Computed values

Pb2SnBr6 (R-3m), 2 GPa | r²SCAN+rVV10 (remark: without LO-TO splitting) | highest-frequency Γ mode without LO–TO splitting 173 cm-1
Hf3TiZn4 (Im-3m) | PBEsol+SOC | electronic DOS in a window of about ±0.4 eV centered on the Fermi energy 0.555 states/eV per atom
Fe2P (I4/mcm) | SOGGA | atomic volume 10.6 A^3/atom [experimental value: Fe2P (P-62m): volume = 11.46 Å³/atom (diffraction)]
BaCuAlSi2 (I-4m2), [001] axis strained uniaxially by +0.8% | DFT-HSE06 | electronic DOS in a window of about ±0.2 eV centered on the Fermi energy 0.156 states/eV per atom | E_strain 0.373 meV atom⁻¹ | stress along the uniaxial loading direction (positive for tension) 0.738 GPa
RbPtO6Cl (P312), [0001] axis strained uniaxially by +0.5% | DFT-PBEsol (remark: without LO-TO splitting) | highest-frequency Γ mode without LO–TO splitting 727 cm-1
Hg4CdSe4Te (Imm2) | Stillinger-Weber (force field) | Hill shear modulus 18.92 GPa | Young's modulus (Voigt–Reuss–Hill average) 50.30 GPa | ν_VRH 0.329 | longitudinal wave velocity of the polycrystalline aggregate 3.102 km s⁻¹ | isotropic aggregate VS 1.565 km s⁻¹ | Debye temperature derived from elastic moduli 169.6 K
CaS3 (Aea2) | GLLB-SC | directionally averaged hole effective mass (harmonic mean) 0.802 m_e
Lu6In2O (Fm-3m) | vdW-DF2 | E_f -0.78 eV/atom
MnFePtAl (F-43m) | WC | computed band gap Eg 0.00 eV
LiSrIrH6 (F-43m) | DFT-r2SCAN | E_f -0.63 eV/atom
MnHgCl2 (C2/m), (010) in-plane biaxial strain of +2.4% | SOGGA11-X | computed band gap Eg 3.60 eV
Rb5AuI4 (I4/mmm) | AM05 | computed minimum direct band gap 3.136 eV
MgCd2Be2Te5 (I-4m2), [001]–[110] shear strain: +3.38% | DFT-r2SCAN | computed band gap Eg 2.08 eV
LaW2SiGeC (P4mm) | DFT-r2SCAN | calculated density 10.28 g/cc | mean NN distance 2.343 Å | average nearest-neighbor distance around Si (CN = 5) 2.550 Å | average nearest-neighbor distance around Ge (CN = 5) 2.640 Å
Sc2HfZn (P4/mmm) | PET-MAD-S 1.6 (machine-learned potential) | bulk modulus K 69 GPa
GaAl2PAs2 (P3m1), at 1 GPa | DFT-r2SCAN (remark: without LO-TO splitting) | highest-frequency Γ mode without LO–TO splitting 434 cm-1